First-principles data

With DFT-PBE, we obtain for InS (#12) a calculated band gap of 0.79 eV. When InS (β, orthorhombic, Pnnm) is measured, the band gap is 2.07 eV (indirect).
Calculations on GeO (P4/nmm) (at 1.5 GPa) with LDA (VWN) yield a calculated band gap of 0.75 eV.
With DFT (LDA), we obtain for layered hexagonal AlN (P63/mmc) (-2.4% uniaxial strain along [0001]) a calculated band gap of 3.45 eV. As measured, unstrained AlN (phase not stated) has a band gap of 6.2 eV (298 K, second group's measurement, ±0.1 eV, optical absorption).
With DFT-HSE06, we obtain for ordered Ba0.5Sr0.5TiO3 (#160) a calculated band gap of 3.57 eV. In experiments on Ba0.5Sr0.5TiO3 (alloy, Pm-3m), the optical gap is 3.96 eV (film).
Calculations on rock-salt AgBr (Fm-3m) (at 3 GPa) with HSE06@PBE yield a calculated band gap of 1.94 eV. Experiment gives AgBr (Fm-3m) at ambient pressure a band gap of 2.6 eV.
With GW (G₀W₀@PBE), we obtain for Sc2AlN3 (P-3m1) (+3% uniaxial strain along [1-100]) a calculated band gap of 1.43 eV.
With PBE0@PBE, we obtain for ordered Si0.5Ge0.5 (#12) a calculated band gap of 1.61 eV. As measured, Si0.5Ge0.5 (alloy, amorphous) has an optical gap of 1.43 eV (film, hydrogenated a-Si,Ge:H, about 50 at.% Ge, magnetron sputtered, Tauc plot).
With HSE06@PBE, we obtain for ordered Al0.25In0.25Ga0.5As (#115) a calculated band gap of 1.09 eV.
With DFT-HSE06, we obtain for GeSiO4 (Cc) a calculated band gap of 6.09 eV.
With HSE06@PBE, we obtain for LuNbP2I2 (#6) (+4.5% biaxial strain in the (100) plane) a calculated band gap of 1.74 eV.
Calculations on TiRu3O8 (#71) with revPBE yield a calculated band gap of 0.00 eV.
With DFT-PBE, we obtain for a two-dimensional structure of Sb2Te3 (+2% biaxial strain in its plane) a calculated band gap of 0.51 eV.
With PBE0@PBE, we obtain for wurtzite CdS (#186) a calculated band gap of 2.85 eV. Experiment gives CdS (P63mc) a band gap of 2.45 eV (298 K).
With DFT-r2SCAN, we obtain for BaAl2HfO6 (#123) (at 7.5 GPa) a calculated band gap of 2.58 eV.
With DFT-HSE06, we obtain for a sheet of Bi2Se3 a calculated band gap of 1.48 eV.
With HSE06@PBE, we obtain for zircon-type BNbO4 a calculated band gap of 4.86 eV.
Calculations on ordered Cd0.25Zn0.75Se0.125S0.625Te0.25 (#35) (+2% biaxial strain in the (001) plane, other dimensions held) with HSE06@PBE yield a calculated band gap of 1.61 eV.
With revPBE, we obtain for KLaSn2O6 (#123) (+1.6% biaxial strain in the (001) plane) a calculated band gap of 1.34 eV.
With BLYP, we obtain for Cu2O (#224) (+1.5% biaxial strain in the (001) plane, other dimensions held) a calculated band gap of 0.42 eV. In experiments on unstrained Cu2O (Pn-3m), the band gap is 2.2 eV (direct).
Calculations on HfTa2NbC4 (#10) with DFT-r2SCAN yield a calculated band gap of 0.00 eV.
Calculations on WMo3S8 (Pmm2) with DFT (LDA) yield a calculated band gap of 0.81 eV.
Calculations on Hf3SnO8 (I-42m) with revTPSS yield a calculated band gap of 3.82 eV.
With DFT-r2SCAN, we obtain for LiBiSCl2 (#63) a calculated band gap of 2.73 eV.
With DFT-PBEsol, we obtain for Pr2NiTiO6 (#225) (at 12 GPa) a calculated band gap of 0.00 eV.
Calculations on hexagonal diamond Si with DFT-r2SCAN yield a calculated band gap of 0.61 eV. Experimentally, Si (P63/mmc) has a band gap of 1.2 eV (4-layer polytype, optical transmission).
Calculations on RhIrO4 (#65) (+2% biaxial strain in the (100) plane, other dimensions held) with PW91 yield a calculated band gap of 0.00 eV.
With GW (G₀W₀@PBE), we obtain for ordered Hf0.75Ti0.25O2 (#115) a calculated band gap of 4.02 eV.
Calculations on Ca3SbPO8 (#160) with DFT-PBEsol yield a calculated band gap of 3.23 eV.
With DFT-r2SCAN, we obtain for KLaTi2O6 (#123) a calculated band gap of 2.45 eV.
With DFT-PBEsol, we obtain for Mn6Ga2CN (#123) (-2.25% uniaxial strain along [001]) a calculated band gap of 0.00 eV.
Calculations on h-BN (#194) with GW (G₀W₀@PBE) yield a calculated band gap of 5.09 eV. Experimentally, it has a band gap of 5.9 eV (h-BN, approximate).
Calculations on Ga2AlP2Sb (P3m1) with DFT-PBE yield a calculated band gap of 0.00 eV.